Computed values

At the r²SCAN level, YCoS3 (space group Pnma) shows an average electron effective mass of 1.10 m₀.

At the r2SCAN+rVV10 level, GdInTe2 (space group R-3m) shows an average electron effective mass of 0.66 m₀.

At the r2SCAN+U level, Ca3Mg2Fe(CO3)6 (space group P-1) shows an average electron effective mass of 17.00 m₀.

At the r2SCAN+rVV10 level, Ba3InAs3 (space group Cmce) shows an average electron effective mass of 0.59 m₀.

At the r2SCAN+rVV10 level, C8H5NiS5 (space group P21) shows an average electron effective mass of 12.00 m₀.

At the r2SCAN+rVV10 level, HgC2NH2I2 (space group P-1) shows an average electron effective mass of 1.60 m₀.

At the r2SCAN+rVV10 level, Rb2MnSe2S (space group P-1) shows an average electron effective mass of 9.50 m₀.

According to r2SCAN+rVV10, C7H13InO2 (space group P-1) has an average electron effective mass of 3.30 m₀.

At the r2SCAN+U level, ZnNiF6 (space group R-3) shows an average electron effective mass of 4.10 m₀.

According to r2SCAN+rVV10, C16H28Mg3N2O24 (space group P-1) has an average electron effective mass of 5.80 m₀.

At the r²SCAN level, TbBe3P3 (space group R-3) shows an average electron effective mass of 0.43 m₀.

According to r²SCAN, Pa3SiN6 (space group Cmc21) has an average electron effective mass of 5.80 m₀.

At the r²SCAN level, Zn2SiO4 (space group Pbca) shows an average electron effective mass of 0.37 m₀.

According to r2SCAN+rVV10, KTlAl2Cl8 (space group R-3) has an average electron effective mass of 3.00 m₀.

According to r²SCAN, TlC3ON3 (space group C2/c) has an average electron effective mass of 3.70 m₀.

Measurements on ZnTe (F-43m) find an electron mass of 0.13 m_e. According to r2SCAN+rVV10, wurtzite ZnTe (space group P63mc) has an average electron effective mass of 0.13 m₀.

According to r2SCAN+U+rVV10, PbMn5Cl12 (space group C2/m) has an average electron effective mass of 2.10 m₀.

According to r2SCAN+U, CaBiNiO5 (space group P21/c) has an average electron effective mass of 3.30 m₀.

At the r2SCAN+rVV10 level, CaYInCl6 (space group P-31c) shows an average electron effective mass of 1.60 m₀.

At the r²SCAN level, Cu3CdTi4O12 (space group Im-3) shows an average electron effective mass of 2.00 m₀.

At the r²SCAN level, K2Zn3SnP4 (space group Cm) shows an average electron effective mass of 0.18 m₀.

At the r²SCAN level, TiP2O7 (space group P21/c) shows an average electron effective mass of 4.30 m₀.

According to r2SCAN+rVV10, Cs2TaI2Cl4 (space group I4/mmm) has an average electron effective mass of 2.10 m₀.

At the r²SCAN level, Na2MgHfSe4 (space group P2/m) shows an average electron effective mass of 0.55 m₀.